Computed values

Crystal & Space group & System & Theory & Remark & Volume per atom [A^3/atom] & expt. \\
\hline
Ba$_{3}$Ni$_{2}$O$_{5}$ & Cmmm & - & rigid-ion Morse (force field) & doubtful: it relaxed to a cell whose proportions differ from the given one's by over 8% & 16.2 & - \\
TaMnIrNi & Pmmm & - & DFT (r2SCAN) & doubtful & 13.7 & - \\
Sn$_{5}$S$_{2}$Se$_{2}$Te & R3m & 1 GPa & SevenNet-0 (machine-learned potential) & - & 27.4 & - \\
Ga3AlN2As2 & P3m1 & - & r2SCAN+SOC & - & 16.3 & - \\
Sc$_{3}$Ga$_{2}$N$_{5}$ & I-4m2 & - & SevenNet-l3i5 (machine-learned potential) & - & 13.5 & - \\
CTe$_{2}$ & R-3c & 1 GPa & r2SCAN+D3(BJ) & - & 31.1 & - \\
Sc2Cu4SiGeC2 & Amm2 & - & DFT (r2SCAN) & - & 13.4 & - \\
TaMn$_{2}$Ga & P4/mmm & (001) plane strained biaxially by +2.4% & rMS-RPBEl & - & 13.5 & - \\
CaPdAl$_{2}$Ge & I4mm & - & DFT-PBEsol & - & 18.7 & - \\
Fe$_{2}$Pt$_{7}$ & P-31m & +0.5% axial strain in the [0001] direction & DFT-PBEsol & - & 14.5 & - \\
MgAl$_{2}$GeO$_{6}$ & R-3 & - & BLYP & - & 10.6 & - \\
BiTe & Fm-3m & -1.5% biaxial strain in the (001) plane & WC & - & 31.9 & unstrained BiTe (Fm-3m): volume 33.85 Å³/atom (diffraction) \\
Mn2Au3 & I4/mmm & - & MACE-MPA-0 (machine-learned potential) & - & 17.0 & - \\
SbAlO$_{3}$ & R3m & - & SevenNet-0+D3(BJ) (machine-learned potential) & - & 11.2 & - \\
Fe$_{3}$Ni$_{5}$ & R-3m & 2.5 GPa & PET-OMat-S (machine-learned potential) & - & 10.9 & - \\
GaAlAs$_{2}$ & P3m1 & - & hybrid DFT (HSE06) & - & 22.9 & - \\